Simulation summary

[GW (G₀W₀@PBE)] Zn2SSe (space group P3m1, trigonal), +1% isotropic strain within the (0001) plane: computed smallest direct gap = 2.420 eV
[HSE06@PBE] GeSi2N4 (space group Cc, monoclinic), +2% biaxial strain parallel to (001), zero out-of-plane strain: computed smallest direct gap = 4.454 eV
[HSE06@PBE] Ba2ZrSnO6 (space group Fm-3m, cubic): computed smallest direct gap = 6.119 eV [expt.: BaZr0.5Sn0.5O3 (alloy, Pm-3m): band gap = 4.2 eV (UV-vis diffuse reflectance at room temperature)]
[HSE06@PBE] Mg2Zn2SiGeO8 (space group Imm2, orthorhombic): computed smallest direct gap = 4.475 eV
[HSE06@PBE] A-type yttrium(III) oxide (space group P-3m1, trigonal), +1% isotropic strain within the (0001) plane: computed smallest direct gap = 6.045 eV [expt.: unstrained Y2O3 (Ia-3): band gap = 5.6 eV (approximate)]
[PBE+D3(BJ)] hafnium(IV) chloride (HfCl4) (space group P2/c, monoclinic): computed smallest direct gap = 4.000 eV
[GW (G₀W₀@PBE)] KNaSbNbO6 (space group F-43m), +3% biaxial strain in the (110) plane, other dimensions held: computed smallest direct gap = 2.974 eV
[HSE06@PBE] Sb4Se3Te3 (space group Pmn2_1, orthorhombic), -0.5% isotropic strain within the (010) plane: computed smallest direct gap = 0.738 eV
[DFT-LDA] CuInGeS4 (space group I-4), +1.2% biaxial strain in the (001) plane: computed smallest direct gap = 1.228 eV
[HSE06@PBE] spinel cadmium indium oxide (space group Fd-3m, cubic), -2% isotropic strain within the (110) plane: computed smallest direct gap = 2.422 eV
[GW (G₀W₀@PBE)] In2PAs (space group P3m1, trigonal): computed smallest direct gap = 0.607 eV
[HSE03] rutile hafnium dioxide: computed smallest direct gap = 5.279 eV [expt.: HfO2 (monoclinic, P21/c): smallest direct gap = 5.61 eV (powder, 300 K, diffuse reflectance)]